compound, space group, case, experiment, functional, average volume per atom [Å³ per atom]
Ba5Mg2, Ibam, -, -, DFT (r2SCAN), 51.6
CdxZn1−xS (x = 0.104), P63mc, random-alloy phase, -, r2SCAN+rVV10, 19.9
O9P2SiV, P4/ncc, -, volume 12.02 Å³/atom (diffraction), r2SCAN+U, 12.0
NbxTa1−xB2 (x = 0.25), P6/mmm, random-alloy phase, -, DFT (r2SCAN), 9.1
ClI2Rh, C2/m, -, -, r2SCAN+rVV10, 29.6
PdSe4Te, C2/m, -, -, r2SCAN+rVV10, 24.9
Ba2YCu3O7, Pmmm, -, volume 13.24 Å³/atom (diffraction), DFT (r2SCAN), 13.2
ScMg1−xAlx (x = 0.5), Pm-3m, random-alloy phase, -, DFT (r2SCAN), 21.0
Ru1−xTix (x = 0.25), P63/mmc, random-alloy phase, -, DFT (r2SCAN), 14.1
Ta2V0.5Mg0.5O6, P42/mnm, random alloy, -, r2SCAN+U, 11.5
GexPd1−xS (x = 0.625), Fm-3m, random-alloy phase, -, r2SCAN+rVV10, 17.2
SSe7Zn8, F-43m, -, -, DFT (r2SCAN), 22.3